{"compound": "hexagonal CaSiTeO6", "space_group": "P-6c2", "system": "+3% uniaxial strain along [0001]", "method": "r2SCAN meta-GGA", "cell volume per atom [Å³ per atom]": 12.2}
{"compound": "orthorhombic Al3B2As5", "space_group": "Imm2", "system": "+1.5% biaxial strain in the (100) plane", "method": "r2SCAN meta-GGA", "cell volume per atom [Å³ per atom]": 19.4}
{"compound": "RbLi2AsBr6", "space_group": "R-3", "system": "on the lattice of RbLi2SbBr6", "method": "PBE0", "computed band gap E_g [eV]": 4.56}
{"compound": "orthorhombic TaCr2N", "space_group": "Cmmm", "method": "r2SCAN+rVV10", "density of states within about 0.2 eV of the Fermi energy [states/eV per atom]": 0.667, "avg. Fermi velocity v_F [10⁵ m/s]": 3.331}
{"compound": "rhombohedral Zn4SSe2Te", "space_group": "R3m", "method": "r2SCAN meta-GGA", "cell volume per atom [Å³ per atom]": 19.3}
{"compound": "tetragonal Mg2AgAlS4", "space_group": "I-42m", "method": "r2SCAN meta-GGA", "bulk modulus [GPa]": 65}
{"compound": "chalcopyrite AgGaSe2", "space_group": "I-42d", "method": "DFT (PBEsol)", "computed minimum direct band gap [eV]": 0.225, "experimental value": "band gap = 1.8 eV (powder, optical band gap)"}
{"compound": "cubic SrPt4Ag", "space_group": "F-43m", "method": "DFT (PBEsol)", "maximum phonon frequency at Γ (simulation cell) [1/cm]": 231.5, "Poisson's ratio (Voigt–Reuss–Hill average)": 0.323, "aggregate compressional wave velocity V_P [km s⁻¹]": 4.081, "shear sound speed (polycrystalline) [km s⁻¹]": 2.086, "Debye temperature from elastic constants [K]": 265.2}
{"compound": "monoclinic YInSb2S8", "space_group": "C2/m", "method": "r2SCAN+D3(BJ)", "formation energy [eV atom⁻¹]": -0.76}
{"compound": "SnNb2O6", "space_group": "C2/c", "method": "r2SCAN meta-GGA", "computed band gap E_g [eV]": 1.93, "experimental value": "optical gap = 2.33 eV (roughly, with about 2.45 eV in most powders from a flux, at an unstated temperature, by diffuse reflectance)"}
{"compound": "tetragonal AgAl2AsSe2", "space_group": "I-4m2", "method": "BEEF-vdW", "wavenumber of the lowest-lying optical phonon at the Brillouin zone centre (negative if imaginary) [1/cm]": 34.71}
{"compound": "tetragonal Ag2Ni5", "space_group": "I4/mmm", "method": "r2SCAN meta-GGA", "remark": "doubtful", "VRH shear modulus G [GPa]": 57.86, "modulus of elasticity (Hill average) [GPa]": 155.3, "single-crystal elastic constant C11 [GPa]": 265.7, "single-crystal elastic constant C12 [GPa]": 93.45, "single-crystal elastic constant C13 [GPa]": 143.9, "single-crystal elastic constant C33 [GPa]": 188.8}
{"compound": "monoclinic PbTa2O6", "space_group": "C2/m", "method": "SevenNet-l3i5 (machine-learned potential)", "formation energy [eV atom⁻¹]": -2.51}
{"compound": "B20 MnSi", "space_group": "P2_13", "method": "r2SCAN meta-GGA", "a-axis length [Å]": 4.556, "theoretical density [g/cm3]": 5.830, "mean nearest-neighbour (NN) spacing [Å]": 2.319, "experimental value": "a = 4.557 Å (cubic), density = 5.98 g/cm³ (cubic)"}
{"compound": "orthorhombic SrCaPt2Ga4", "space_group": "Amm2", "method": "TPSS", "remark": "doubtful: it includes the strain energy of another functional's geometry", "formation energy [eV atom⁻¹]": -0.73}
{"compound": "L12 TiCo3", "system": "-3.6% biaxial strain in the (111) plane, other dimensions held", "method": "DFT (PBEsol)", "net magnetization [μ_B/atom]": 0.03}